skutterudite DyFe4P12: calculated and measured properties

Lattice constant a
- calculated, DFT (PBE): 7.777 Å
- measured: 7.789 Å (powder XRD)